DFT results

At the r2SCAN shifted to the HSE06 gap level, MoMgSr2O6 (I4/m) shows a static index of refraction (electronic only) of 2.16, an electronic part of the relative permittivity (ε_el) of 4.67, a 589 nm refractive index of 2.25, a static electronic birefringence of 0.003, an optical anisotropy Δn (589 nm) of 0.002 and an Abbe no. of 16.
At the DFT (r2SCAN) level, U3Cu2Se7 (P63) shows a density of states effective mass for electrons of 6.9 m_0, an effective DOS N_c (T = 300 K) of 4.6e+20 per cm³, an energy distance to the next-lowest conduction band with the same spin orientation of 0.00 eV, a separation between E_c↑ and E_c↓ of 0.79 eV, a valence-band hole effective mass of 0.83 m_0 and a hole DOS effective mass of 0.64 m_0.
According to DFT (r2SCAN), Hf4Zn2In5 (P2/m) has an optical dielectric constant (real part, 633 nm) of 5.3 and an imaginary dielectric function ε_2(633 nm) of 24.
At the DFT (r2SCAN) level, Sm3RbF10 (Fm-3m) shows an electric field gradient V_zz at Rb of 0.00 ×10²¹ V/m².
At the DFT (r2SCAN) level, CeRhC2 (P43) shows a total magnetic moment per atom of 0.2 Bohr magnetons per atom.
According to DFT (r2SCAN), ZnNbTi2 (I4/mmm) has a magnetic polarization J of 0.12 T and a spin polarization at the Fermi level of 11 %.
At the DFT (r2SCAN) level, MgY2S3 (P-3m1) shows a G of 48.1 GPa, a Young's modulus E of 122 GPa, a Poisson's ratio of 0.27, a volumetric mass density of 4.10 g/cc, a hydrostatic bulk modulus of 87.9 GPa and a universal anisotropic index of 0.53.
At the DFT (r2SCAN) level, CoLu2B6 (Pbam) shows a G of 178 GPa, a Young's modulus E of 409 GPa, a Poisson's ratio of 0.15, a volumetric mass density of 8.93 g/cc, a hydrostatic bulk modulus of 192 GPa and a universal anisotropic index of 0.17.
At the r2SCAN+rVV10 level, Pu3AgRb4S8 (R-3m) shows a formation energy of -1.6 eV atom⁻¹.
At the DFT (r2SCAN) level, ZnIr2Ni8 (C2/m) shows a total magnetic moment per atom of 0.6 Bohr magnetons per atom.
At the DFT (r2SCAN) level, kappa-Na2Si2O5 shows a formation energy of -2.7 eV atom⁻¹. Experiment gives Na2Si2O5 (phase not stated) a formation enthalpy of -588.55 kcal/mol, or -2.8358 eV/atom (single crystal, 298.15 K, HF solution calorimetry).
At the r2SCAN+rVV10 level, C10H8Au2Br6N2 (C2/c) shows a calculated direct gap E_g,dir with spin-orbit coupling included of 1.43 eV.
At the DFT (r2SCAN) level, PaLiPN (P4/nmm) shows an electric field gradient V_zz at Li of -0.06 ×10²¹ V/m², a Li quadrupolar asymmetry parameter η_Q of 0.00, a modulus of the lithium nuclear quadrupole coupling e²Qq/h of 0.058 MHz, a highest nuclear quadrupole resonance frequency of lithium of 0.029 MHz, an electric field gradient V_zz at P of 0.069 ×10²¹ V/m² and a P quadrupolar asymmetry parameter η_Q of 0.00.
According to DFT (r2SCAN), Pt6Pd5Nb (Immm) has a formation energy of -0.3 eV atom⁻¹.
At the DFT (r2SCAN) level, orthorhombic SnSrO3 (Pnma) shows an electric field gradient V_zz at Sr of -4.73 ×10²¹ V/m², a Sr quadrupolar asymmetry parameter η_Q of 0.67, a modulus of the strontium nuclear quadrupole coupling e²Qq/h of 34.9 MHz, a highest nuclear quadrupole resonance frequency of strontium of 5.60 MHz, an electric field gradient V_zz at Sn of 0.74 ×10²¹ V/m² and a Sn quadrupolar asymmetry parameter η_Q of 0.07. Experiment gives it a field gradient asymmetry of 0.73 (for Sr, by nuclear magnetic resonance) and a quadrupole coupling of 31.6 MHz (for Sr, for ⁸⁷Sr, by nuclear magnetic resonance).
According to r2SCAN+rVV10, MnZn2Te3 (P3m1) has a minimum zinc–tellurium bond distance d_min of 2.63 angstrom and a minimum manganese–tellurium bond distance d_min of 2.69 angstrom.
At the r2SCAN+rVV10 level, Ba2NiPt (R3m) shows a ⟨ε_2^inter⟩ (800–2500 nm) of 19.
At the DFT (r2SCAN) level, Hf3CoBi (P21/m) shows a modulus of the bismuth nuclear quadrupole coupling e²Qq/h of 161 MHz and a highest nuclear quadrupole resonance frequency of bismuth of 26.7 MHz.
According to DFT (r2SCAN), Ir2YGe2 (I4/mmm) has an electron occupation of the 4p subshell per germanium atom of 2.9 and an occupied Ge 4p band centre relative to E_F of -4.68 eV.
According to r2SCAN+rVV10, Sn2CaK2S4 (C2/m) has a formation energy of -1.3 eV atom⁻¹.
According to r2SCAN+rVV10, C30H2F20O4Pt (P-1) has a formation energy of -0.7 eV atom⁻¹.
According to r2SCAN+U, Fe7MnSr7BaO24 (R3m) has a total magnetic moment per atom of 0.8 Bohr magnetons per atom.
According to DFT (r2SCAN), Zn3Y (Cmcm) has an Y 4d partial density of states at the Fermi level per eV per Y atom of 1.03 and a Zn 3d partial density of states at the Fermi level per eV per Zn atom of 0.010.
According to r2SCAN+rVV10 shifted to the HSE06 gap, InTl2NaI4 (P2/m) has a static index of refraction (electronic only) of 2.37, an electronic part of the relative permittivity (ε_el) of 5.62, a 589 nm refractive index of 2.65, a static electronic birefringence of 0.028, an optical anisotropy Δn (589 nm) of 0.031 and a direct optical absorption onset E_onset at 1 μm⁻¹ of 2.15 eV.